Simulation summary

compound  symmetry  case  method  result  experiment
RuMoNb6(314) surface  I4/mmm  -  r²SCAN+rVV10  surface energy γ 3.10 J/m²  -
BeZn2O3  Cmc2_1  temperature: 600, bands: hse06, carriers: electrons, doping: 19  strained cells' stresses (r²SCAN+rVV10)  longitudinal modulus M passed to AMSET 266 GPa  -
Co2CaSi2  I4/mmm  -  isotropic Eliashberg theory in r²SCAN  isotropic Eliashberg Tc 0.0 K  -
SrC2O2N2  Cc  -  HSE  calculated Eg 5.45 eV  -
Mn13Cu11O32  R3  temperature: 300, grain: 50  Boltzmann equation in r²SCAN+U  mean phonon Γ/ω at 300 K (r2SCAN+U BTE) 2.87 %; off-diagonal share of the phonon thermal conductivity at 300 K in an r2SCAN+U BTE calculation 27.19 %  -
Pb2O(SeO4)  C2/m  -  r²SCAN  modulus of rigidity 16 GPa; tensile modulus 42 GPa  -
SnLa4Te3  I4/mmm  -  r²SCAN  magnetic moment per atom 0.00 Bohr magnetons per atom  -
Bi6SeO12(11-20) surface  R-3  -  r²SCAN  IP 4.95 eV  -
AlSiCN  Pmn2_1  -  DD-r²SCANH  calculated Eg 4.65 eV  -
Sn2CuSb3  R3m  -  r²SCAN+rVV10  volume 25.7 Å3/atom  -
inverse spinel Fe2NiO4  Imma  -  Boltzmann equation in r²SCAN+U  off-diagonal share of the phonon thermal conductivity at 300 K in an r2SCAN+U BTE calculation 1.58 %; mean phonon Γ/ω at 300 K (r2SCAN+U BTE) 1.15 %  -
CaMn2O4  Fddd  -  r²SCAN+U  volume 11.8 Å3/atom  CaMn2O4 (Pbcm): volume 10.89 Å³/atom (293 K, diffraction)
BaCoPO4F  P2_12_12_1  -  r²SCAN+U  thermal-conductivity-weighted median phonon mean free path Λ50 at 300 K (Boltzmann transport, r2SCAN with Hubbard U) 27.3 nm; four-phonon contribution to the total scattering rate of heat-carrying phonons at 300 K (BTE, r2SCAN+U) 10.1 %  -
perovskite CrGdO3  -  -  r²SCAN+U  incompressibility 203 GPa  -
Ti4Tl2O9  C2/m  -  HSE  calculated direct band gap 4.12 eV  -
dimorphite (As4S3)  -  -  r²SCAN+rVV10, harmonic  minimum phonon frequency at wave vectors that double the primitive cell (r2SCAN with dispersion correction, imaginary frequencies given as negative) 17.5 1/cm; highest q = 0 phonon frequency from the analytic part of the r2SCAN dynamical matrix 375 1/cm; lowest optical phonon frequency ω_opt(Γ) in r2SCAN (< 0 if imaginary) 17 1/cm; average phonon frequency ⟨ω⟩ calculated with r2SCAN 196 1/cm; DFT-r2SCAN zero point energy 36.5 meV atom⁻¹; upper-to-lower edge frequency ratio of the lowest phonon band gap from dispersion-corrected r2SCAN (1 if no gap) 1.8  highest zone-centre phonon 368 cm⁻¹ (Raman)
Zn3TeS2  Imm2  -  HSE  calculated Eg 2.17 eV  -
Cd2Zn  Fm-3m  (110) surface  r²SCAN  surface energy γ 0.70 J/m²  -
CsCl-type AlRh  -  -  r²SCAN  D_calc 8.17 g cm⁻³; decomposition energy (negative if stable) -177 meV atom⁻¹; energy of cohesion 5.68 eV/atom; density of states at the Fermi level 0.217 per eV per atom  density 8.1 g/cm³ (X-ray)
NdKGeS4(10-4) surface  P2_1  -  r²SCAN+rVV10  surface energy γ 0.38 J/m²  -
BeZn3Te4  P-43m  -  r²SCAN+rVV10  largest eigenvalue of κ_lat (r2SCAN, phonon BTE, T = 300 K) 16.46 W/m·K  -
ErO4N  Aem2  -  r²SCAN  incompressibility 28 GPa  -
GdTe3  Cmcm  -  r²SCAN  magnetic moment per atom 0.00 Bohr magnetons per atom  -
Li2NiO2F  C2/m  -  r²SCANh  magnetic moment per atom 0.00 Bohr magnetons per atom  -
RuB2  P6/mmm  -  r²SCAN  formation enthalpy 0.16 eV/atom  -
Cu2RhZr(011) surface  Pmmn  -  r²SCAN+rVV10  surface energy γ 2.15 J/m²  -
GaAl7N8  Cm  (023) surface  r²SCAN  surface energy γ 2.44 J/m²  -
KNa2GdBr6  R3  -  HSE  calculated direct band gap 5.55 eV; calculated E_gap with SO coupling 5.24 eV  -
Nb3TiC4  Cmmm  -  linear response in r²SCAN  electron-phonon coupling constant λ (r2SCAN) 0.77  -
AgLaF4  P-6  -  HSEsol  magnetic moment per atom 0.00 Bohr magnetons per atom  -
MoNb2B2  P4/mbm  -  anisotropic Eliashberg theory in r²SCAN  anisotropic Eliashberg Tc with the r2SCAN functional (incl. SOC correction, if any) 0.0 K  -
GaS  R3m  -  r²SCAN+D4  D_calc 3.92 g cm⁻³; decomposition energy (negative if stable) -92 meV atom⁻¹  GaS (P63/mmc): density 3.86 g/cm³ (298 K)